First-principles data

1. TlLaSe2 (space group R-3m): DD-r²SCANH with spin-orbit coupling computed band gap 2.44 eV
2. GaSbH2Cl2 (space group Imm2): HSE06 hybrid DFT computed band gap 3.10 eV
3. PaON (space group P4/nmm): HSE06 hybrid DFT computed band gap 2.91 eV
4. YMgSn (space group I4/mmm): r2SCAN meta-GGA computed band gap 0.00 eV
5. Sb2O3 (diantimony trioxide) (space group Pccn): r²SCAN+rVV10 computed band gap 2.29 eV [experiment: band gap 3.32 eV (powder, UV-Vis diffuse reflectance)]
6. LaTeCl (space group Pnma): DD-r²SCANH with spin-orbit coupling computed band gap 1.68 eV
7. Cs2SbI5 (space group P4/mmm): r2SCAN meta-GGA computed band gap 0.23 eV
8. Bi3TeI (space group R3m): rev-vdW-DF2 computed band gap 0.00 eV